Q: What does DFT (LDA) give for TaNb7C4N4 in No. 5?
A: The computed band gap is 0.00 eV.

Q: What does MACE-MPA-0+D3(BJ) (machine-learned potential) give for InGa2Al2N5 in No. 160?
A: The shear modulus (Hill average) is 89.79 GPa, the Young's modulus (Hill average) is 229.4 GPa, the elastic constant C11 is 315.8 GPa, the elastic constant C12 is 106.1 GPa, the elastic constant C13 is 79.20 GPa and the elastic constant C33 is 389.2 GPa.

Q: What does GFN1-xTB (tight binding) give for h-BN in P63/mmc?
A: The electron effective mass is 0.71 electron masses.

Task: estimate the DFT-PBE result for SiGe in P-6m2 (at 1 GPa).
Answer: change in volume -1.286 %

Q: What does DFT-PBE give for In8SeSTe6 in No. 35?
A: The formation energy is -0.31 eV per atom.

Task: estimate the DFT (LDA) result for NiCuIn2 in P2/m (on the lattice of NiAuIn2).
Answer: density of states within about 0.4 eV of the Fermi level 0.409 states/eV per atom

Q: What does AM05 give for ordered Hf0.25Zr0.75C in No. 221 (+2% [111] uniaxial strain)?
A: The volume is 12.7 Å³ per atom.

In the lab, unstrained InGaP2 (alloy, F-43m) shows a band gap of 1.9 eV (295 K).
Task: estimate the HSE06@PBE result for InGaP2 in P3m1 (-2% uniaxial strain along [1-100]).
Answer: computed band gap 1.25 eV